formula; symmetry; system; method; average volume per atom [A^3/atom]; observed
Ba3Al2Sn2; Immm; -; vdW-DF-C09; 34.6; volume 35.41 Å³/atom (diffraction)
4H-SiC; P63mc; started as P63mc (form 2); DFT-PBEsol; 10.4; SiC (R3m): volume 10.33 Å³/atom (diffraction)
Mg6ZnO7; R-3m; +1.2% biaxial strain in the (0001) plane; rigid-ion Morse (force field); 9.6; -
Si8CGe7; Amm2; +1% uniaxial strain along [100]; PET-MAD-S 1.6 (machine-learned potential); 19.7; -